HSE06+D3 predicts that ZrSe3 (space group #11) (+1.6% uniaxial strain parallel to [001]) has a cell length a of 5.398 Å, a unit-cell parameter b of 3.745 Å, a c lattice constant of 9.794 Å, a calculated density of 5.564 g cm⁻³, an average nearest-neighbor distance of 2.529 Å and a shortest Zr nearest-neighbour distance of 2.724 Å. As measured, ZrSe3 (monoclinic quasi-1D ZrSe3, P21/m) has a = 5.415, b = 3.753 Å (300 K, powder XRD, on the paper's own axes).